Co2Ga2Se5 in P-3m1, at 4.5 GPa | HSE06+SOC | calculated Eg: 0.00 eV
ordered CsTa0.25Nb0.75N2 in P-4 | B3LYP | calculated Eg: 3.13 eV
Ca3SnF2 in Cmcm, at 0.5 GPa | r2SCAN meta-GGA | calculated Eg: 1.29 eV
Co3BSn in Pm-3m | DFT (PBEsol) | calculated Eg: 0.00 eV
S in I4/mmm, at 1 GPa | rVV10 | calculated Eg: 0.00 eV; vs lab value: S (orthorhombic, Fddd) at ambient pressure: band gap = 2.6 eV
C6H8Al2O4 in P-1, -1% uniaxial strain along [001] | GW (G0W0@HSE06) | calculated Eg: 5.24 eV
B8P6SbAs in Amm2, -2.4% uniaxial strain along [001] | HSE06 hybrid DFT | calculated Eg: 1.43 eV
alpha-WP2, +1.12% shear strain between [010] and [100] | r2SCAN meta-GGA | calculated Eg: 0.00 eV; vs lab value: unstrained WP2 (Cmc21): band gap = 0 eV (a metal, no gap)